DFT results

CdCs$_2$AsH (P2$_1$/m) | DFT-LDA | mean electron effective mass: 0.34 m_e
Ni5Ge, (100) film, about 11 Å thick, with Co for the outermost Ni | hybrid DFT (HSE06) (remark: doubtful) | work function: 3.96 eV
BaSr2CaO4 (P4/mmm) | hybrid DFT (HSE06) | formation energy: -2.71 eV/atom
Sn$_3$AuPt$_4$La$_2$ (P$\bar{4}$m2), neutral hydrogen in an interstitial position (H$_\text{i}$), 30-atom cell | TM | density of states within about 0.4 eV of the Fermi level: 0.569 states/eV per atom
BeLiN(001) surface (P2$_1$/c), 11.8 Å film | HISS | electron affinity: 2.94 eV
PtSTe (C2/m) | r²SCAN+D3(BJ) | lattice constant a: 11.99 Å | lattice constant b: 3.814 Å | lattice constant c: 6.566 Å
Ba3SrMg4 (P4/mmm), neutral H interstitial, 32-atom cell, from the pure elements | MACE-MPA-0 (machine-learned potential) | formation energy: -0.48 eV
delafossite AgInO2 (R-3m), Ta substituting for In, 1 in 7 | hybrid DFT (HSE06) | calculated widest gap near the Fermi level: 1.388 eV | calculated gap between filled and empty levels: 0.000 eV; vs lab value: undoped AgInO2 (R-3m): band gap 2.0 eV
Ti$_2$C(100) surface (Pnma), 19.8 Å film | DFT (r2SCAN) | density of states within about 0.2 eV of the Fermi level: 0.715 states/eV per atom
Ni$_2$PtFe$_3$ (P4/mmm) | hybrid DFT (HSE06) | density of states within about 0.2 eV of the Fermi level: 0.372 states/eV per atom | spin polarisation near the Fermi level: -44.04 % | largest spin moment on one atom: 3.406 μB
VMoTe$_4$ (P$\bar{3}$m1), aluminum incorporated on the vanadium sublattice (Al$_\text{V}$), 1 in 6 | PBEsol+DMFT | largest lasting moment of a d shell in the paramagnet: 1.751 μB | largest instantaneous moment of a d shell: 2.501 μB
NaIBr$_2$(11$\bar{2}$0) surface (P6$_3$/mmc), 9.2 Å film | DFT (PBEsol) | electron affinity: 4.53 eV
Mn$_2$Sc$_2$CSi$_2$(100) surface (I4/mmm), 5.7 Å film | r²SCAN+rVV10 (remark: doubtful: it includes the strain energy of another functional's geometry) | surface energy: 1.82 J/m2
AlGa$_2$In$_3$As$_6$ (Pmm2), neutral arsenic vacancy defect (Vac$_\text{As}$) (site 2 of 4), 24-atom cell, from the pure elements | SevenNet-0 (machine-learned potential) | formation energy: 1.95 eV
YAuCuIn, (110) film, about 10 Å thick, with Cd for the outermost Au | DFT (r2SCAN) | density of states within about 0.2 eV of the Fermi level: 0.536 states/eV per atom
Al$_2$GaCu$_8$ (P$\bar{1}$), gold incorporated on the copper sublattice (Au$_\text{Cu}$) (site 3 of 4), 1 in 24 | hybrid DFT (HSE06) | density of states within about 0.4 eV of the Fermi level: 0.211 states/eV per atom
In$_4$SeS$_3$ (P1) | rev-vdW-DF2 | volume: 24.5 Å³/atom
GaInN$_2$ (Cc), neutral nitrogen vacancy defect (Vac$_\text{N}$) (site 2 of 4), 32-atom cell, from the pure elements | hybrid DFT (HSE06) (remark: doubtful: it includes the strain energy of another functional's geometry) | formation energy: 3.15 eV
Ga$_3$FeSr$_2$ (P6$_3$/mmc), manganese incorporated on the iron sublattice (Mn$_\text{Fe}$), 1 in 6 | DFT (PBEsol) (remark: not the ground state) | density of states within about 0.4 eV of the Fermi level: 0.695 states/eV per atom | spin polarisation near the Fermi level: -34.00 % | net spin moment of the cell: 12.63 μB | largest spin moment on one atom: 3.253 μB
Al$_2$IrRu$_3$Ti$_2$ (P4/mmm), neutral titanium-on-ruthenium antisite (Ti$_\text{Ru}$) (next to 8 Ti), 32-atom cell | DFT (PBEsol) | density of states within about 0.4 eV of the Fermi level: 0.476 states/eV per atom
Ge$_3$Sb$_2$Se$_3$Te$_3$ (P1) | rVV10 | lattice constant a: 4.177 Å | lattice constant b: 4.177 Å | lattice constant c: 21.14 Å
InCuTiMg(110) surface (P4mm), 6.4 Å film | DFT (r2SCAN) | mean distance to the nearest neighbour: 2.693 Å | distance between the film's outermost nuclei: 4.735 Å | shortest distance between two atoms: 2.512 Å
Pb$_2$CaSrTe$_4$ (P2/m) | hybrid DFT (HSE06) | volume: 35.1 Å³/atom
ThIrAl (P-62m), (10-10) surface, 18.5 Å film | MS0 | density of states within about 0.2 eV of the Fermi level: 0.686 states/eV per atom
Ir$_2$SrAs$_2$ (I4/mmm) | r²SCAN+D3(BJ)-ATM | density of states within about 0.4 eV of the Fermi level: 0.392 states/eV per atom
Ru$_6$NbHf$_5$ (Immm) | BEEF-vdW | calculated band gap: 0.00 eV
L12 Pt$_3$Mg | DFT (PBEsol) | formation energy: -0.57 eV/atom; vs lab value: formation enthalpy -178 kJ/mol (powder, 298 K, solution calorimetry in tin)
Ga$_2$Se$_2$Te (I4$_1$md), cadmium incorporated on the gallium sublattice (Cd$_\text{Ga}$), 1 in 12 | DFT (r2SCAN) | lattice constant a: 7.345 Å | lattice constant c: 10.93 Å | mean distance from the doped site to its 4 nearest neighbours: 2.702 Å | change in volume per atom: 1.159 %
In3Ga3As2Sb4 (Cm) | DFT (r2SCAN) | lattice constant a: 14.45 Å | lattice constant b: 4.377 Å | lattice constant c: 12.44 Å | β of the conventional cell: 115.0 °
Pd$_4$La$_3$ (R$\bar{3}$), neutral oxygen in an interstitial position (O$_\text{i}$), 28-atom cell | DFT (PBEsol) | density of states within about 0.4 eV of the Fermi level: 0.538 states/eV per atom
Cu$_4$Ti (I4/m) | DFT (PBEsol) | density of states within about 0.2 eV of the Fermi level: 0.511 states/eV per atom | shear modulus (Hill average): 57.48 GPa | Young's modulus (Hill average): 154.4 GPa | elastic constant C11: 215.5 GPa | elastic constant C12: 120.4 GPa | elastic constant C13: 151.6 GPa
MoMgF$_6$ (P$\bar{3}$1c), vanadium incorporated on the molybdenum sublattice, 1 in 6 | DFT (PBEsol) | density of states within about 0.4 eV of the Fermi level: 0.511 states/eV per atom | largest spin moment on one atom: 1.216 μB